Simulation summary

PbPd3Te4 [Pmmm]
functional: GGA-PBE
volume: 31.8 Å³ per atom

Sn3SiC2 [No. 156], (0001)-plane biaxial strain: +2.4%
functional: r2SCAN+rVV10
volume: 19.6 Å³ per atom

zinc-blende GaAs [F-43m]
functional: r²SCAN
volume: 22.9 Å³ per atom
expt.: volume = 22.59 Å³/atom (diffraction)

AlBNP [No. 8], +0.5% strain applied along the [001] axis
functional: revPBE
volume: 12.3 Å³ per atom

molybdenum diboride [No. 194]
functional: PET-OMat-S (machine-learned potential)
volume: 9.5 Å³ per atom
expt.: MoB2 (P6/mmm): volume = 8.36 Å³/atom (diffraction)

GeSiAs2O [No. 9]
functional: GGA-PBEsol
volume: 20.4 Å³ per atom

Cd3SeTe2 [No. 8], ordered Cm structure with 39% unlike-atom pairs
functional: GGA-PBEsol
volume: 32.1 Å³ per atom

IrCo3 [P-6m2]
functional: GGA-PBE
volume: 12.1 Å³ per atom

TaNb4 [No. 69]
functional: GGA-PBE
volume: 18.1 Å³ per atom

Sn2SSe [No. 129]
functional: GGA-PBEsol
volume: 24.8 Å³ per atom

KBiHf2O6 [No. 25], -3% strain applied along the [010] axis
functional: r²SCAN
volume: 13.8 Å³ per atom

cubic SrVO3, alternating spin-up and spin-down (110) planes
functional: GGA-PBE
volume: 11.5 Å³ per atom
expt.: SrVO3 (Pm-3m): volume = 11.32 Å³/atom (diffraction)